DFT results

Crystal & Symmetry & System & measured & Functional & Remark & Result \\
\hline
CdAg$_{2}$GeSe$_{2}$S$_{2}$ & C2 & - & - & PBEsol & - & average volume per atom 23.9 Å^3/atom \\
Nb$_{2}$Ta$_{2}$CN & P3m1 & biaxially strained by +2% in the (11-20) plane & - & HSE12s+SOC & - & calculated bandgap energy 0.00 eV \\
Cd3PCl3 & Pm & - & - & WC & - & reciprocal of the direction-averaged inverse hole effective mass 0.345 m_e \\
La2PdZnAs2O2 & P-4m2 & +2.4% biaxial strain in the (110) plane, other dimensions held & - & PBEsol & without LO-TO splitting & highest phonon wavenumber at q = 0 (without LO–TO splitting) 415 cm⁻¹ \\
WAlO$_{4}$ (tungsten aluminum oxide) & Cmmm & uniaxial [001] strain of -4.5% & unstrained WAlO4 (C2/m): volume 9.78 Å³/atom (diffraction) & PET-OMat-S (machine-learned potential) & doubtful: it relaxed to a cell whose proportions differ from the given one's by over 8% & average volume per atom 10.4 Å^3/atom \\
ordered TaSnS$_{3.5}$Se$_{0.5}$ & P3m1 & - & - & HSE12 & - & density of states within about 0.4 eV of the Fermi energy 0.238 states/eV per atom \\
Au$_{4}$AgIn intermetallic & C2/m & [001] axis strained by +1.6%, remaining dimensions unchanged & - & PET-OMAD-S (machine-learned potential) & - & min. optical phonon freq. at Γ (imag. as negative) 51.00 cm⁻¹ \\
Hf$_{4}$N$_{2}$AsSb & P-6m2 & - & - & LAK & - & density of states within about 0.2 eV of the Fermi energy 0.297 states/eV per atom \\
ordered Ba$_{0.5}$Sr$_{0.5}$AgGe$_{3}$ & Amm2 & - & - & HSE06 & - & bulk modulus B$_{0}$ 61 GPa \\
In2GaAlSe4 & C2 & - & - & HSE06 & - & mean distance between the selenium site and the 2 closest atoms 2.416 angstrom \\
CaMg$_{2}$Cu$_{4}$ intermetallic & I4/mmm & - & - & HSE06 & - & density of states within about 0.2 eV of the Fermi energy 0.243 states/eV per atom \\
IrPt$_{3}$Sn$_{8}$ intermetallic & Pm-3m & - & - & HSE06 & - & formation energy per atom -0.50 eV atom⁻¹ \\
Ga$_{3}$BP$_{4}$ & Pmm2 & - & - & GW (G0W0 from PBE) & - & calculated bandgap energy 1.56 eV \\
Hf$_{2}$ZrIn intermetallic & P4/mmm & - & - & HISS & without LO-TO splitting & highest phonon wavenumber at q = 0 (without LO–TO splitting) 175 cm⁻¹ \\
MgGaPd2 & Fm-3m & - & - & r²SCAN & - & min. optical phonon freq. at Γ (imag. as negative) 115.5 cm⁻¹ \\
BaPtCdSn2 & Imm2 & - & - & PBEsol & - & Debye temperature derived from elastic moduli 183.2 K \\
Hf$_{2}$ZrVN$_{4}$ (hafnium zirconium vanadium nitride) & P4mm & - & - & v2-sregTM & not the ground state & magnetic moment per atom 0.24 μ_B/atom \\
ordered Ba$_{2}$AuAs$_{0.5}$P$_{0.5}$ & P2/m & - & - & HSE06 & - & calculated bandgap energy 1.06 eV \\
LiBiTi$_{2}$O$_{6}$ (lithium bismuth titanium oxide) & Pmm2 & - & - & HSE06 & - & lattice constant a 3.710 angstrom; lattice parameter b 7.489 angstrom; c-axis lattice parameter 4.755 angstrom; density ρ 5.123 g cm⁻³; average nearest-neighbor distance 1.894 angstrom \\
HfVWSi$_{6}$ (hafnium vanadium tungsten silicide) & Fmm2 & - & - & PET-MAD-S 1.6 (machine-learned potential) & - & min. optical phonon freq. at Γ (imag. as negative) 108.2 cm⁻¹ \\
NiAg$_{2}$SnTe$_{4}$ (nickel silver tin telluride) & I-42m & - & - & r²SCAN & - & average volume per atom 30.3 Å^3/atom \\
scandium monoselenide & P6$_{3}$/mmc & - & - & SevenNet-0 (machine-learned potential) & - & formation energy per atom -1.62 eV atom⁻¹ \\
L12 Fe3Pt & Pm-3m & +2.4% biaxial strain in the (110) plane & unstrained Fe3Pt (Pm-3m): volume 14.49 Å³/atom (diffraction) & TM & - & average volume per atom 12.9 Å^3/atom \\
Ta$_{2}$VCo$_{2}$Mo intermetallic & C2/m & - & - & PBEsol & - & min. optical phonon freq. at Γ (imag. as negative) 75.17 cm⁻¹ \\
Fr2RbH3 & I4/mmm & -2% biaxial strain in the (100) plane & - & PBEsol & - & average volume per atom 29.4 Å^3/atom \\
MnFeNiGa & F-43m & - & - & PBEsol+DMFT & - & largest local d moment surviving at long times in the paramagnet 3.072 μ_B; largest unscreened (instantaneous) d-shell local moment 3.338 μ_B \\
GeCrTe3 & R-3 & - & - & r2SCAN+rVV10 & - & formation energy per atom -0.30 eV atom⁻¹ \\
HfSnS$_{4}$ (hafnium tin sulfide) & P3m1 & biaxially strained by +0.75% in the (0001) plane & - & PBEsol on HSE06 bands+SOC & - & direction-averaged μ$_{e}$ at 300 K 27.07 cm²/(V s); average electron mobility in the strained plane at 300 K 39.86 cm²/(V s); out-of-plane component of the electron mobility μ$_{n}$ under in-plane strain (300 K) 1.512 cm²/(V s); Tr(μ$_{h}$)/3 at T = 300 K 13.54 cm²/(V s); average hole drift mobility in the plane of strain at 300 K 8.130 cm²/(V s) \\
Ag2ZnCd & I-4m2 & - & - & MACE-MPA-0 (machine-learned potential) & - & Voigt–Reuss–Hill shear modulus 15.37 GPa; VRH Young's modulus 43.00 GPa; elastic tensor component C$_{11}$ 78.66 GPa; elastic tensor component C$_{12}$ 74.12 GPa; elastic tensor component C$_{13}$ 60.38 GPa; elastic tensor component C$_{33}$ 91.51 GPa \\
YGa & Cmcm & - & - & SevenNet-l3i5 (machine-learned potential) & - & min. optical phonon freq. at Γ (imag. as negative) 82.81 cm⁻¹ \\
alpha-zirconium nitride chloride & - & - & - & PET-OMAD-S+D3(BJ) (machine-learned potential) & - & isotropic average of the lattice thermal conductivity tensor at 300 K 10.65 W/m·K; average lattice thermal conductivity of the isotopically pure crystal at 300 K 10.93 W/m·K \\
L10 IrTa & - & - & - & MS2 & - & formation energy per atom -0.59 eV atom⁻¹ \\